As measured, unstrained CsHgSe3Y (Cmcm) has a volume of 30.65 Å³/atom (153 K, diffraction). With r²SCAN, we obtain for orthorhombic CsHgSe3Y (#63) (-0.75% strain applied along the [010] axis) a mean atomic volume of 32 Å3/atom.
With PET-OMat-S (machine-learned potential), we obtain for monoclinic GaI5Na4 (#12) a mean atomic volume of 35 Å3/atom.
Calculations on monoclinic CaCs2S4Zn2 (#12) with r²SCAN+D3(BJ)-ATM yield a mean atomic volume of 26 Å3/atom.
Calculations on cubic AlFeRuTa (#216) with N12 yield an E_form of -0.6 eV per atom.
With EAM (force field), we obtain for Pt5Ti2Al7 (Cmmm) (remark: doubtful: it relaxed to a cell whose proportions differ from the given one's by over 8%) a bulk modulus of 152 GPa.
Calculations on monoclinic C7H3F2As (#11) with r²SCAN+D3(BJ) yield an E_form of -0.1 eV per atom.
Calculations on WAlO4 (Cm) with PET-MAD-S 1.6 (machine-learned potential) yield a total energy with respect to the C2/m-ordered phase of 131.9 meV per atom.
With PET-MAD-S 1.6+D3(BJ) (machine-learned potential), we obtain for trigonal ordered Ga0.5Al0.5Te0.125Se0.875 (#156) (under biaxial strain of -1.5% in the (0001) plane) a total energy per atom referenced to zero strain of 4.239 meV per atom and an average of the two in-plane principal stresses (tension taken as positive) of -1.844 GPa.
In experiments on unstrained Ni (fcc, Fm-3m), the ordered moment is 0.6 μB (for Ni, 0 K, neutron diffraction). Calculations on hexagonal close-packed Ni (under biaxial strain of -3% in the (10-10) plane) with LDA (VWN) yield an electronic density of states near the Fermi level (within about 0.2 eV) of 1.972 states/eV per atom, an avg. Fermi velocity vF of 1.910 10⁵ m/s, a spin polarization around the Fermi energy of -82.03 % and a largest single-site spin moment (m_max) of 0.609 Bohr magnetons.
Calculations on tetragonal AlCuIrNb (#131) with SCAN (remark: doubtful: it includes the strain energy of another functional's geometry) yield an E_form of -0.5 eV per atom.
Calculations on SnGeSi6 (P1) with r²SCAN yield a mean atomic volume of 22 Å3/atom.
With MACE-MPA-0 (machine-learned potential), we obtain for Mn2PdNiSb2 (R3m) a lowest optical-branch frequency at the BZ center (negative for an imaginary mode) of 68.96 cm^-1.
Calculations on tetragonal MoNb3Ru2 (#123) with GAM (remark: doubtful) yield an electronic density of states near the Fermi level (within about 0.2 eV) of 0.801 states/eV per atom.
With r²SCAN, we obtain for cubic GePt7 (#225) (+2% strain applied along the [110] axis) an electronic density of states near the Fermi level (within about 0.2 eV) of 1.040 states/eV per atom, a total energy per atom referenced to zero strain of 1.603 meV per atom and an applied uniaxial stress (σ > 0 for tension) of 1.649 GPa.
Calculations on tetragonal AuInS2 (#84) with PBEsol (remark: doubtful: it relaxed to a cell whose proportions differ from the given one's by over 8%) yield a calculated smallest direct gap of 2.874 eV.
Calculations on tetragonal SiZn8 (#139) with PET-OMAD-S (machine-learned potential) yield a mean atomic volume of 14 Å3/atom.
Calculations on monoclinic C10H8N2 (#14) (at 1.5 gigapascals) with r²SCAN+rVV10 (remark: doubtful) yield a hole effective mass (harmonic mean over directions) of 2.808 m₀.
With r²SCAN, we obtain for rhombohedral Br6CsOs (#166) (at 1 gigapascals) a calculated E_gap of 0.4 eV.
As measured, H8NC3Cl (P21/c) has a = 5.255 Å (single crystal, 293 K, single-crystal X-ray diffraction, on the paper's own axes). With r²SCAN, we obtain for H8NC3Cl (P21/c) (+2.4% uniaxial strain along [010]) a unit-cell parameter a of 5.219 Å, a b of 15.33 Å, a c lattice constant of 7.467 Å, a density of 1.246 g/cm³, an average distance from each atom to its closest neighbor of 1.157 Å and a smallest first-neighbour distance of hydrogen of 1.040 Å.
Calculations on trigonal AuInNi2Sn4 (#164) with vdW-DF3-opt2 yield an electronic density of states near the Fermi level (within about 0.2 eV) of 0.422 states/eV per atom.
Calculations on Rh5Sn3 (Cmmm) (-2.4% biaxial strain in the (001) plane) with r²SCAN yield a mean atomic volume of 16 Å3/atom.
Calculations on tetragonal ordered TiGe0.5Si0.5O4 (#82) with r²SCAN yield a mean atomic volume of 9 Å3/atom.
With MACE-MPA-0 (machine-learned potential), we obtain for monoclinic ordered TiW0.5Mo0.5Cr (#12) a bulk modulus of 207 GPa.
Calculations on triclinic ordered Zr0.5Ti0.5Se3 (#2) with rVV10 yield an electronic density of states near the Fermi level (within about 0.4 eV) of 0.165 states/eV per atom.
With optPBE-vdW, we obtain for rhombohedral CoCuSn6 (#148) an electronic density of states near the Fermi level (within about 0.2 eV) of 0.627 states/eV per atom.
With PBEsol, we obtain for tetragonal Pb4Ti5 (#139) (in the Ti5In4 lattice) a total magnetic moment per atom of 0.1 Bohr magnetons per atom.
Calculations on orthorhombic Lu2Si2Zn (#71) with r²SCAN yield a density of 8.345 g/cm³, an average distance from each atom to its closest neighbor of 2.624 Å, a unit-cell parameter a of 3.988 Å, a b of 5.565 Å, a c lattice constant of 8.457 Å and an average Zn-site bond length (4 nearest neighbors) of 2.556 Å.
Calculations on tetragonal Bi8PdRh2Zn (#139) with HSE03 yield a mean atomic volume of 26 Å3/atom.
With r²SCAN0, we obtain for Cs2HfCl4Br2 (C2/m) a calculated smallest direct gap of 6.104 eV.
Calculations on orthorhombic IrPb (#63) with HSE06 yield an electronic density of states near the Fermi level (within about 0.4 eV) of 0.334 states/eV per atom, a VRH shear modulus G of 51.52 GPa, a VRH-averaged elastic modulus E of 138.8 GPa, a Poisson's ratio (Voigt–Reuss–Hill average) of 0.347, a polycrystalline longitudinal elastic wave velocity vl of 3.701 km/s and a shear sound speed (polycrystalline) of 1.792 km/s.
With PBEsol, we obtain for tetragonal Fe2MnNi5Pt2 (#123) (-1% strain applied along the [100] axis) a total magnetic moment per atom of 1.2 Bohr magnetons per atom.
Calculations on rhombohedral LaTe2Tl (#166) with optB88-vdW yield a C13 of 22.48 GPa, a C33 of 45.36 GPa, a C44 of 24.06 GPa, a Poisson's ratio (Voigt–Reuss–Hill average) of 0.262, a polycrystalline longitudinal elastic wave velocity vl of 2.894 km/s and a shear sound speed (polycrystalline) of 1.644 km/s.